[PET-OMat-S (machine-learned potential)] tetragonal LaYAu2Bi4 (space group P4mm): cell volume per atom = 27.6 Å3/atom
[PET-OMat-S (machine-learned potential)] hexagonal Cu2InAlO4 (space group P-6m2): cell volume per atom = 12.2 Å3/atom
[GGA-PBE] monoclinic Ta3NbCN3 (space group Cm), at p = 12 GPa: cell volume per atom = 12.7 Å3/atom
[rev-vdW-DF2] hexagonal WMoS4 (space group P-6m2), +0.5% uniaxial strain parallel to [0001]: cell volume per atom = 18.0 Å3/atom
[MACE-MPA-0+D3(BJ) (machine-learned potential)] trigonal SiSSe (space group P3m1): cell volume per atom = 19.5 Å3/atom
[SevenNet-0 (machine-learned potential)] hexagonal WN (space group P63/mmc), +1.5% uniaxial strain parallel to [1-100]: cell volume per atom = 10.4 Å3/atom; vs experimental value: unstrained WN (P-6m2): volume 10.23 Å³/atom (diffraction)
[r²SCAN] monoclinic LiCuO (space group C2/c), at p = 2.5 GPa: cell volume per atom = 10.9 Å3/atom; vs experimental value: LiCuO (I4/mmm) at ambient pressure: volume 11.50 Å³/atom (diffraction)
[r²SCAN] tetragonal Hf3ZrO8 (space group P-42m), -1.5% biaxial strain parallel to (001): cell volume per atom = 10.9 Å3/atom